Computed values

We ran r²SCAN on zinc-blende InP [F-43m] (remark: doubtful) and found that its mean electronic relative permittivity is 9.729 and its long-wavelength refractive index (mean over directions) is 3.119. Experimentally, it has an electronic permittivity of 9.61 and a refractive index of 3.41 (at 700 nm).
We ran GGA-PBE on a sheet of CoMoS2Se2 (-3% uniaxial strain in its plane, at right angles to a shortest lattice vector) and found that its lattice constant a is 3.197 Å, its lattice constant b is 5.657 Å, its mean distance to the nearest neighbour is 2.345 Å, its height between the outermost atoms is 3.213 Å, its shortest distance from Co to its first shell of neighbours is 2.257 Å and its longest distance from Co to its first shell of neighbours is 2.459 Å.
We ran GGA-PBE on Ba₃HfO₉Ti₂ [P4/mmm] (-1% strain applied along the [001] axis) and found that its volume is 13.6 Å³/atom.
We ran PET-OMat-S (machine-learned potential) on ordered Sn₀.₂Si₀.₈C [P3m1] (remark: without LO-TO splitting) and found that its highest zone-center phonon frequency is 911 cm-1.
When AlFeLa₂O₆ [Fm3̄m] (under 2.5 GPa) is calculated with HSE (remark: doubtful: the step to a band edge, which was taken from another method's bands, may not hold here), the calculated band gap is 0.27 eV.
When GeNbO₄ [P2/c] is calculated with GGA-PBEsol, the mean distance from the Ge site to its 7 nearest neighbours is 2.056 Å.
We ran GGA-PBEsol on quartz (O₂Si) [P3₂21] (+3% strain applied along the [11̄00] axis) and found that its lowest optical phonon at the zone centre (negative if imaginary) is 101.2 cm⁻¹, its mean electronic relative permittivity is 2.450 and its long-wavelength refractive index (mean over directions) is 1.565. As measured, unstrained O2Si (quartz, P3121) has a refractive index of 1.553 (at 589.3 nm, 293 K). As measured, unstrained O2Si (α-quartz, P3121) has an electronic permittivity of 2.4.
We ran EAM (force field) on Ta2W3 [Fmmm] (+1.2% biaxial strain in the (010) plane) and found that its volume is 16.8 Å³/atom.
When Sn6S3Se2Te [P4/mmm] (on the lattice of Pb6S3Se2Te) is calculated with GGA-PBE, the mean distance to the nearest neighbour is 3.018 Å and the mean distance from the Sn site to its 6 nearest neighbours is 3.092 Å.
We ran GGA-PBE on CoCu₆Pt [P6̄m2] ((0001) plane strained biaxially by -1.5%) and found that its strain normal to the (0001) plane is 1.150 %.
When Mn₂O₈Se₃ [C2/c] is calculated with PBE+U, the volume is 16.7 Å³/atom.
When Li2SrNb2O7 [I4/mmm] (+3% biaxial strain in the (001) plane) is calculated with GGA-PBEsol (remark: doubtful: the differences between the cells may be largely numerical noise or rounding), the hole mass (harmonic mean over directions) is 1.775 m_e.
When AlB₂Ga₃N₆ [Cm] is calculated with LDA, the volume is 11.3 Å³/atom.
We ran GGA-PBEsol on full-Heusler Co₂FeGe and found that its net magnetic moment is 1.36 μB/atom. In the lab, it shows a saturation moment per atom of 1.385 μB (full-Heusler).
When Ag₄GdLaSn₄ [P4mm] ((110) plane strained biaxially by -1%) is calculated with SevenNet-0 (machine-learned potential), the energy relative to the unstrained cell is 1.049 meV/atom and the mean in-plane stress, positive in tension is -0.669 GPa.
We ran CHGNet 0.3.0 (machine-learned potential) on Bi₂FeO₆Sc [R3] and found that its elastic constant C44 is 38.48 GPa, its Poisson's ratio (Hill average) is 0.303, its longitudinal speed of sound in a polycrystal is 4.235 km/s, its transverse speed of sound in a polycrystal is 2.250 km/s and its elastic Debye temperature is 314.8 K.
We ran GGA-PBE on α-GaO₄P (-1.5% strain applied along the [112̄0] axis) and found that its lattice constant a is 5.004 Å, its lattice constant c is 11.29 Å, its density is 3.383 g/cm³, its mean distance to the nearest neighbour is 1.595 Å, its shortest distance from O to its first shell of neighbours is 1.546 Å and its longest distance from O to its first shell of neighbours is 1.548 Å. When unstrained GaO4P (trigonal, P3121) is measured, a = 4.87, c = 11.05 Å. When unstrained GaO4P (α-quartz homeotype, P3121) is measured, the density is 3.57 g/cm³ (single crystal, 298 K).
We ran GGA-PBE on Cu₅Ni₂ [C2/m] and found that its lattice constant a is 8.008 Å, its lattice constant b is 3.609 Å, its lattice constant c is 5.704 Å, its density is 8.859 g/cm³, its mean distance to the nearest neighbour is 2.519 Å and its β of the conventional cell is 98.33 °.
We ran GGA-PBE on a nanosheet of ordered Sn₀.₅Ge₀.₅O₂ (uniaxial Δa/a0 = +0.8%, with a the shortest lattice vector) and found that its ionization energy is 8.32 eV.
When AlCu₂O₄Sc [P3̄m1] is calculated with WC (remark: doubtful), the hole mass (harmonic mean over directions) is 1.476 m_e.
When LaNi₂SiZn [I4mm] is calculated with r²SCAN, the formation energy is -0.53 eV/atom.
We ran MACE-MPA-0 (machine-learned potential) on H₄InTh₂ [I4/mcm] (remark: without LO-TO splitting) and found that its highest zone-center phonon frequency is 1219 cm-1.
We ran MACE-MPA-0 (machine-learned potential) on CsKO [F4̄3m] and found that its formation energy is -0.99 eV/atom.
We ran revPBE on monoclinic HfO2 [P21/c] (remark: doubtful: it includes the strain energy of another functional's geometry) and found that its formation energy is -3.29 eV/atom. When it is measured, the formation enthalpy is -1113 kJ/mol (monoclinic, 298 K).
We ran optB88-vdW on half-Heusler CoSbTi and found that its volume is 17.0 Å³/atom.
When ScBa2Cu3O7 [Pmmm] (at 8 GPa) is calculated with r²SCAN, the density of states within about 0.4 eV of the Fermi level is 0.204 states/eV per atom.
When AgNiPt₂ [P4/mmm] is calculated with MACE-MPA-0 (machine-learned potential), the shear modulus (Hill average) is 60.91 GPa, the Young's modulus (Hill average) is 163.6 GPa, the elastic constant C11 is 225.7 GPa, the elastic constant C12 is 160.2 GPa, the elastic constant C13 is 141.0 GPa and the elastic constant C33 is 223.8 GPa.
When CrMoN₅W₃ [P3m1] (+0.5% strain applied along the [0001] axis) is calculated with GGA-PBEsol (remark: doubtful), the net magnetic moment is 0.06 μB/atom.
When cubic perovskite BaO₃Ti (uniaxially strained by +2% along [001], zero transverse strain) is calculated with GGA-PBE, the mean electron effective mass is 0.63 m_e. Measurements on unstrained BaO3Ti (P4mm) find an electron mass of 6.5 m_e.
When Fe₃GaZr₂ [P6₃/mmc] ((101̄0) plane strained biaxially by +2.4%) is calculated with r²SCAN, the density of states within about 0.4 eV of the Fermi level is 0.681 states/eV per atom, the spin polarisation near the Fermi level is -19.39 % and the largest spin moment on one atom is 2.163 μB.
When GaN₆Sc₅ [P4/mmm] ((001) plane strained biaxially by +1%) is calculated with MACE-MPA-0+D3(BJ) (machine-learned potential), the volume is 11.1 Å³/atom.
When Si₁₁Sn [P4̄m2] (biaxially strained by +3% in the (001) plane, cell otherwise fixed) is calculated with GGA-PBEsol, the lowest optical phonon at the zone centre (negative if imaginary) is 66.86 cm⁻¹.